{"formula": "AlGa4As5", "sg": "I-4m2, tetragonal", "xc": "PET-MAD-S 1.6 (machine-learned potential)", "formation energy from the elements [eV atom⁻¹]": -0.48}
{"formula": "Cd3Se2Te", "sg": "P63mc", "xc": "PET-OMAD-S+D3(BJ) (machine-learned potential)", "formation energy from the elements [eV atom⁻¹]": -0.39}
{"formula": "CO2", "sg": "Fd-3m, cubic", "xc": "PBEsol+D3(BJ)", "formation energy from the elements [eV atom⁻¹]": -0.40}
{"formula": "Mg5S3Te2", "sg": "I-4m2, tetragonal", "xc": "PET-OMat-S (machine-learned potential)", "formation energy from the elements [eV atom⁻¹]": -1.17}
{"formula": "CdZnPbO4", "sg": "Pmma", "xc": "GGA-PBEsol", "remark": "doubtful: it includes the strain energy of another functional's geometry", "formation energy from the elements [eV atom⁻¹]": -1.17}
{"formula": "α-WO3", "sg": "P4/nmm, tetragonal", "xc": "GGA-PBEsol", "remark": "doubtful: it includes the strain energy of another functional's geometry", "formation energy from the elements [eV atom⁻¹]": -2.19, "expt.": "WO3 (P21/c): formation enthalpy -842.9 kJ/mol"}
{"formula": "ZrSnPb2O6", "sg": "P4/mmm, tetragonal", "xc": "DFT-LDA", "remark": "doubtful: it includes the strain energy of another functional's geometry", "formation energy from the elements [eV atom⁻¹]": -2.25}
{"formula": "MnS2", "sg": "Fd-3m", "xc": "r2SCAN meta-GGA", "remark": "doubtful: it includes the strain energy of another functional's geometry", "formation energy from the elements [eV atom⁻¹]": -0.77, "expt.": "MnS2 (hauserite, Pa-3): formation enthalpy -223.8 kJ/mol (298.15 K)"}
{"formula": "Hf3ZrO8", "sg": "C222, orthorhombic", "xc": "GGA-PBE", "remark": "doubtful: it includes the strain energy of another functional's geometry", "formation energy from the elements [eV atom⁻¹]": -3.45}
{"formula": "NiPtTe2", "sg": "R3m, rhombohedral", "xc": "PBE+D3(BJ)", "formation energy from the elements [eV atom⁻¹]": -0.23}
{"formula": "KInH2O2", "sg": "Pm", "xc": "SevenNet-l3i5 (machine-learned potential)", "remark": "doubtful: it relaxed to a cell whose proportions differ from the given one's by over 8%", "formation energy from the elements [eV atom⁻¹]": -1.05}
{"formula": "AlGa5P5Sb", "sg": "P3m1, trigonal", "xc": "GGA-PBE", "remark": "doubtful: it includes the strain energy of another functional's geometry", "formation energy from the elements [eV atom⁻¹]": -0.35}
{"formula": "Co3NiSiGe", "sg": "Pm", "xc": "GGA-PBE", "formation energy from the elements [eV atom⁻¹]": -0.31}
{"formula": "Mo4SSeTe6", "sg": "P3m1", "xc": "DFT-LDA", "remark": "doubtful: it includes the strain energy of another functional's geometry", "formation energy from the elements [eV atom⁻¹]": -0.36}
{"formula": "ZrHf2Se5Te", "sg": "Cm, monoclinic", "xc": "optB88-vdW", "formation energy from the elements [eV atom⁻¹]": -1.36}
{"formula": "η2-AlCu", "sg": "C2/m", "case": "started as C2/m", "xc": "MACE-MPA-0 (machine-learned potential)", "formation energy from the elements [eV atom⁻¹]": -0.21, "expt.": "formation enthalpy -9.8 kcal/mol (298 K)"}
{"formula": "Ni3Co3Mg2C2", "sg": "P-4m2, tetragonal", "xc": "r2SCAN meta-GGA", "formation energy from the elements [eV atom⁻¹]": -0.05}
{"formula": "ZrTi2NbO8", "sg": "P-1", "xc": "GGA-PBE", "formation energy from the elements [eV atom⁻¹]": -3.00}
{"formula": "Al3Ga2Sb4As", "sg": "R3m, rhombohedral", "xc": "PET-OMAD-S (machine-learned potential)", "formation energy from the elements [eV atom⁻¹]": -0.16}
{"formula": "zinc-blende CdS", "sg": "F-43m", "xc": "PET-OMat-S (machine-learned potential)", "formation energy from the elements [eV atom⁻¹]": -0.65, "expt.": "formation enthalpy -148 kJ/mol (give or take 0.022, at 298 K, by oxide melt solution calorimetry)"}
{"formula": "RuCrCl3Br3", "sg": "R3, rhombohedral", "xc": "rev-vdW-DF2", "formation energy from the elements [eV atom⁻¹]": -0.86}
{"formula": "Cu3Co", "sg": "P63/mmc, hexagonal", "xc": "PET-OMat-S (machine-learned potential)", "formation energy from the elements [eV atom⁻¹]": 0.18}
{"formula": "TaAlO4", "sg": "P-4m2, tetragonal", "xc": "r2SCAN meta-GGA", "formation energy from the elements [eV atom⁻¹]": -2.98}
{"formula": "TiMoIr3Co3", "sg": "Pm", "xc": "r2SCAN meta-GGA", "remark": "doubtful: it includes the strain energy of another functional's geometry", "formation energy from the elements [eV atom⁻¹]": -0.28}